DFT results

| Compound | Space group | System | Theory | Remark | Result | experiment |
|---|---|---|---|---|---|---|
| Y3Sc4N7 | C2/m | -1.2% biaxial strain in the (001) plane | PBE | - | length of lattice vector a 10.88 Å; b-axis lattice constant 3.274 Å; unit-cell parameter c 10.03 Å; calculated density 5.089 g/cc; nearest-neighbor distance averaged over all atoms 2.283 Å; minimum first-shell coordination distance d_min of Y 2.325 Å | - |
| ScSn₃Si₄ | Pm3̄m | +1.5% biaxial strain in the (001) plane | PBE | - | density of states within about 0.2 eV of the Fermi energy 0.616 states/eV per atom; strain energy per atom 4.107 meV per atom; mean in-plane stress (negative in compression) 2.084 GPa | - |
| BaSrTi2O6 | Fm-3m | - | rigid-ion Morse (force field) | doubtful | energy relative to the ordered Amm2 structure 5.663 meV per atom | - |
| GaAlBAs₃ | P3m1 | - | r2SCAN | - | reciprocal of the direction-averaged inverse hole effective mass 0.172 m_0; G_H 55.38 GPa; aggregate Young's modulus Y (VRH) 136.4 GPa; elastic tensor component C11 154.6 GPa; elastic tensor component C12 44.72 GPa | - |
| Ge2SiN4 | Pm | +3% biaxial strain in the (001) plane, other dimensions held | PBE+D3(BJ) | - | reciprocal of the direction-averaged inverse hole effective mass 1.326 m_0 | - |
| LiMgGa₂Ge₂ | P3m1 | - | PBEsol | - | length of lattice vector a 4.386 Å; unit-cell parameter c 6.547 Å; calculated density 4.810 g/cc; nearest-neighbor distance averaged over all atoms 2.687 Å | - |
| PbSi5C6 | Cm | - | PBE | - | m_e* 0.32 m_0 | - |
| ScPb2SbO6 | Fm-3m | - | MACE-MPA-0 (machine-learned potential) | - | lowest ω_opt(Γ) (< 0 if imaginary) -138.4 cm⁻¹ | - |
| maricite NaMnPO4 | Pnma | - | r2SCAN | not the ground state | m_e* 0.46 m_0 | - |
| Cs2SnSiO4 | P-3m1 | - | MACE-MPA-0 (machine-learned potential) | - | lowest ω_opt(Γ) (< 0 if imaginary) -344.3 cm⁻¹ | - |
| β-silicon carbide | - | +1.5% biaxial strain in the (111) plane | PET-OMAD-S (machine-learned potential) | - | strain energy per atom 7.871 meV per atom; mean in-plane stress (negative in compression) 7.890 GPa | - |
| TiW | R3̄m | - | PW91 | - | calculated energy gap 0.00 eV | - |
| α-LiAlO2 | R-3m | +1% uniaxial strain along [0001] | GW (G₀W₀@PBE) | - | calculated minimum vertical band gap 9.259 eV | - |
| 2H delafossite copper indium oxide | - | -1.2% biaxial strain in the (0001) plane | LDA | without LO-TO splitting | top zone-centre optical mode 741 cm⁻¹ | unstrained CuInO2 (3-layer polytype, R-3m): highest zone-centre phonon = 678 cm⁻¹ (powder, Raman) |
| CsRbPb2Cl6 | P4/mmm | - | PBE+D3(BJ) | doubtful: it includes the strain energy of another functional's geometry | enthalpy of formation -1.72 eV atom⁻¹ | - |
| Y2CdSe4 | P-6m2 | at 1.5 GPa | HSE06 | - | calculated minimum vertical band gap 1.757 eV | - |